First-principles data

formula & symmetry & method & remark & formation energy per atom [eV per atom] & experiment \\
\hline
GaAlSb2 & P-4m2 & r2SCAN+D3(BJ) & doubtful: it includes the strain energy of another functional's geometry & -0.22 & - \\
SrRuPb2O6 & R-3 & SevenNet-l3i5 (machine-learned potential) & - & -1.38 & - \\
MgCu5 & Cmmm & LDA & doubtful: it includes the strain energy of another functional's geometry & 0.00 & - \\
IrGe & P213 & rSCAN & doubtful: it includes the strain energy of another functional's geometry & -0.15 & IrGe (Pnma): formation enthalpy = -66.21 kJ/mol (direct synthesis calorimetry) \\
La2Co4SbAs3 & Amm2 & r²SCAN & - & -0.70 & - \\
Al2SSe2 & Imm2 & PBEsol+D4 & - & -0.88 & - \\
NaCaP & P4/nmm & r²SCAN & - & -0.86 & - \\
P4O2S2TeSe & Cm & r2SCAN+D3(BJ) & - & -0.37 & - \\
ZrAs2O6F2 & P-3m1 & r2SCAN+D3(BJ) & - & -2.21 & - \\
In6PSb3As2 & C2 & AM05 & doubtful: it includes the strain energy of another functional's geometry & -0.14 & - \\
BaSiCl6 & Fm-3m & MS-PBEl & - & -1.47 & - \\
LuInTa2O8 & Cm & r²SCAN & - & -3.01 & - \\